Computed values

| Formula | Symmetry | Case | Method | Remark | Result | experiment |
|---|---|---|---|---|---|---|
| silicon monophosphide | C2/m, no. 12 | 2D sheet, 1-layer-thick film | HSE06@PBE | - | theoretical band-gap energy 2.60 eV | bulk SiP (Cmc21): band gap 1.71 eV |
| GaScO₃ | P3m1, no. 156 | 2D sheet, 4 ML | SevenNet-l3i5+D3(BJ) (machine-learned potential) | - | cleaving energy 0.89 J/m^2 | - |
| InGaAlAs3 | Imm2 | (010) surface, 10.3 Å film | PET-OMAD-S+D3(BJ) (machine-learned potential) | - | surface energy per unit area 0.91 J/m^2 | - |
| BiSbS₃ | P2₁/m, no. 11 | 2D sheet, 1-layer-thick film | DFT-LDA | - | ionization potential (IP) 6.13 eV | - |
| MgZn₄SSe₄ | R3m, no. 160 | (112̄0)-oriented surface, d_slab = 4.0 Å | DFT (PBEsol) | - | mean nearest-neighbour (NN) spacing 2.344 Å; distance between the top and bottom atomic planes of the slab 2.778 Å; shortest interatomic distance 2.241 Å | - |
| platinum | - | neutral vacancy (V_Pt), 27-atom cell, chemical potentials of the pure elements | DFT (PBEsol) | - | defect formation energy 0.83 eV | Pt (Fm-3m): vacancy formation energy 1.4 eV (quenched-in resistivity) |
| MnP-type chromium(III) phosphide | Pnma, no. 62 | (100)-oriented surface, d_slab = 8.0 Å | DFT (PBEsol) | doubtful | density of states N(E) averaged over approximately EF ± 0.2 eV 0.902 states/eV per atom; largest local magnetic moment (spin contribution) 1.410 Bohr magnetons | - |
| FeRu | Fd3̄m, no. 227 | (001)-oriented surface, d_slab = 3.7 Å | DFT (PBEsol) | not the ground state | density of states N(E) averaged over approximately EF ± 0.2 eV 1.427 states/eV per atom; spin polarisation of the electronic states near the Fermi level -3.08 %; largest local magnetic moment (spin contribution) 2.528 Bohr magnetons | - |
| AuCuSn2 | Imm2 | - | BLYP | doubtful: it includes the strain energy of another functional's geometry | E_f 0.05 eV per atom | - |
| Ga₇As₃Sb₄ | Cm, no. 8 | - | r2SCAN meta-GGA | - | theoretical largest energy gap near the Fermi level 0.247 eV; theoretical E_gap (HOMO-LUMO) 0.247 eV | - |
| Mo₄S₃Te₅ | Pm, no. 6 | 2D sheet, 2 ML | r2SCAN+rVV10 | doubtful | E_vac − EF 5.09 eV | - |
| AgTlTe | Pnma, no. 62 | (010)-oriented surface, d_slab = 4.9 Å | DFT (PBEsol) | - | ionization potential (IP) 3.76 eV | - |
| Sn₃STe₂ | P3̄m1, no. 164 | (101̄0)-oriented surface, d_slab = 7.5 Å | DFT-LDA | - | theoretical direct band gap 0.564 eV | - |
| InGa₄P₅ | R3m, no. 160 | - | DFT (PBEsol) | - | transverse acoustic velocity vT in polycrystalline form 3.306 km/s; Debye temperature derived from elastic moduli 395.6 K | - |
| CoCu | P6̄m2, no. 187 | (112̄0)-oriented surface, d_slab = 4.9 Å | RPBE | - | magnetization M 0.87 μB/atom | - |
| WMoO₄ | Cm, no. 8 | 2D sheet, 2 ML | r2SCAN meta-GGA | - | electron affinity 5.64 eV | - |
| maldonite (Au₂Bi) | - | neutral bismuth on the gold site (Bi_Au), bismuth-rich, 24 atoms/cell | DFT (PBEsol) | doubtful | defect formation energy 1.32 eV | - |
| delafossite copper indium oxide | - | (101̄0)-oriented surface, d_slab = 4.8 Å | DFT (PBE) | - | E_vac − EF 5.38 eV | - |
| zinc-blende InSb | F-43m | (110) surface, 9.2 Å film | DFT (PBEsol) | - | theoretical band-gap energy 0.70 eV | bulk InSb (zincblende, F-43m): band gap 0.18 eV (298 K) |
| NbMnGe4 | - | (100) film, about 8 Å thick ({001} on the underlying tetragonal axes) | DFT (PBE) | - | a-axis lattice constant 3.383 Å; unit-cell parameter b 6.552 Å; mean nearest-neighbour (NN) spacing 2.636 Å; thickness d from the bottommost to the topmost atom 6.813 Å | - |
| alpha-molybdic oxide | Pnma, no. 62 | - | GLLB-SC | - | directional harmonic mean hole mass ⟨1/mh*⟩⁻¹ 1.703 mₑ | - |
| β-gallium monoselenide | P6₃/mmc, no. 194 | 2D sheet, 2 ML | LDA+SOC | - | ionization potential (IP) 5.65 eV | GaSe (P-6m2): ionisation energy 5.4 eV (ultraviolet photoemission in ultrahigh vacuum) |
| TaW | - | (100)-cut slab, ~8 Å thick, outermost Ta replaced by Nb | r2SCAN meta-GGA | - | density of states N(E) averaged over approximately EF ± 0.2 eV 1.019 states/eV per atom | - |
| NiMn | R-3m | - | RPBE | doubtful | density of states N(E) averaged over approximately EF ± 0.2 eV 1.666 states/eV per atom; mean Fermi speed 2.798 10⁵ m/s | - |